Calculated properties

| formula | space group | case | expt. | method | remark | magnetic moment [μ_B/atom] |
|---|---|---|---|---|---|---|
| MnIr8 | I4/mmm | - | - | TPSS | - | 0.2 |
| CuZnP2O7 | C2 | - | - | AK13 | - | 0.1 |
| Ta2W3Co4 | P-3m1 | at the lattice parameters of Ta2W3Mo4 | - | HISS | - | 0.9 |
| Fe5Si | P-3m1 | - | - | DFT (r2SCAN) | - | 2.1 |
| γ′-TiCo3 | - | +1.5% (110) biaxial strain | - | MVS | doubtful | 0.7 |
| Cs3RhO4 | I4/mmm | - | - | DFT (r2SCAN) | - | 0.2 |
| Mn2TiS4 | Cm | - | - | WC | - | 1.3 |
| Fe5Co4Ni | P4/mmm | - | Fe5Co4Ni (alloy, Im-3m): saturation moment per atom 2.126 μB (300 K, VSM saturation at room temperature) | DFT (r2SCAN) | - | 2.3 |
| Ir2CoPt | P4mm | spins up-down-up-down | - | DFT (r2SCAN) | - | 0.0 |
| RhCo3Ag3Au | P-4m2 | on the lattice of RhCo3Ag3Cu | - | DFT (r2SCAN) | doubtful: it relaxed to a cell whose proportions differ from the given one's by over 8% | 0.8 |
| SrMnTeO6 | P312 | - | - | MS-PBEl | - | 0.3 |
| C12H20CoN2O12 | C2/m | P = 1.5 GPa | - | r2SCAN+rVV10 | - | 0.1 |